First-principles data

At the DFT (r2SCAN) level, VRuCoNi (Pmmm, #47) (at the lattice parameters of VRuCoPt) (remark: doubtful) shows a mean distance to the nearest neighbour of 2.580 Å and a mean distance from the Ni site to its 12 nearest neighbours of 2.630 Å. According to SevenNet-l3i5 (machine-learned potential), ScNbNi4Al2 (P-6m2, #187) has a volume of 14.1 Å³ per atom. At the DFT (r2SCAN) level, Ca2Al2SiGeO8F2 (C2, #5) shows an elastic Debye temperature of 655.8 K. According to GAM, ordered Mg0.25Hg0.75S (R3m, #160) ((11-20) biaxial strain, ε = +3%) has an energy relative to the unstrained cell of 11.16 meV/atom and a mean in-plane stress, positive in tension of 2.288 GPa. According to DFT (r2SCAN), Ti2Ag5 (R-3m, #166) has a density of states within about 0.2 eV of the Fermi level of 0.546 states/eV per atom. At the PET-OMAD-S (machine-learned potential) level, HfZr3CN2 (Imm2) shows a lowest optical phonon at the zone centre (negative if imaginary) of 161.5 cm⁻¹. At the DFT (LDA) level, PbCO3 (Pmmn, #59) (remark: doubtful) shows a hole mass (harmonic mean over directions) of 2.442 m_e. At the DFT (PBEsol) level, Al5N3As2 (C2) shows a theoretical band gap of 0.81 eV. According to DFT (r2SCAN), IrRh6In (P4/mmm, #123) (+3% axial strain in the [001] direction) has a lattice constant a of 3.824 Å, a lattice constant c of 8.038 Å, a density of 13.06 g/cm³, a mean distance to the nearest neighbour of 2.692 Å, a shortest distance from Ir to its first shell of neighbours of 2.689 Å and a longest distance from Ir to its first shell of neighbours of 2.704 Å. According to DFT (PBEsol), orthorhombic NiGe (Pnma) (-1% biaxial strain in the (001) plane) has a density of states within about 0.2 eV of the Fermi level of 0.286 states/eV per atom and a mean in-plane stress, positive in tension of -2.677 GPa. According to SCAN, PbTaNO2 (P4/mmm, #123) (remark: doubtful) has a mean electron effective mass of 0.48 electron masses. At the DFT (LDA) level, bcc W (-1.5% strain along [110], no Poisson relaxation) shows a density of states within about 0.2 eV of the Fermi level of 0.464 states/eV per atom, a mean Fermi velocity of 8.440 10⁵ m/s, an energy relative to the unstrained cell of 6.259 meV/atom and a uniaxial stress, positive in tension of -8.516 GPa. According to HSE06+D3, C2H4N2O2 (P2_1/c, #14) has a lattice constant a of 3.501 Å, a lattice constant b of 6.147 Å, a lattice constant c of 8.879 Å, a density of 1.655 g/cm³, a mean distance to the nearest neighbour of 1.100 Å and a β of the conventional cell of 112.4 °. Experiment gives it a = 3.493, b = 6.195, c = 8.952 Å (single crystal, 100 K, single-crystal X-ray diffraction, on the paper's own axes). At the PET-OMat-S (machine-learned potential) level, Hg2Zn4SeTe5 (P3m1, #156) shows a bulk modulus of 39 GPa. At the PET-OMat-S+D3(BJ) (machine-learned potential) level, C7H6Cl4N2O2 (Cc, #9) (4 GPa) shows a volume of 11.0 Å³ per atom. Measurements on C7H6Cl4N2O2 (Cc) at ambient pressure find a volume of 13.28 Å³/atom (295 K, diffraction). At the optB88-vdW level, fcc Cu shows an elastic constant C44 of 89.85 GPa, a Poisson's ratio (Hill average) of 0.338, a longitudinal speed of sound in a polycrystal of 5.143 km/s, a transverse speed of sound in a polycrystal of 2.543 km/s and an elastic Debye temperature of 373.4 K. Experiment gives it a C44 of 75 GPa (from elastic measurements), a Poisson's ratio of 0.355 (polycrystal, 99.9% pure), a longitudinal speed of sound of 4.62 km/s (ultrasonic), a transverse speed of sound of 2300 m/s (298 K) and a Debye temperature of 345 K (calorimetric).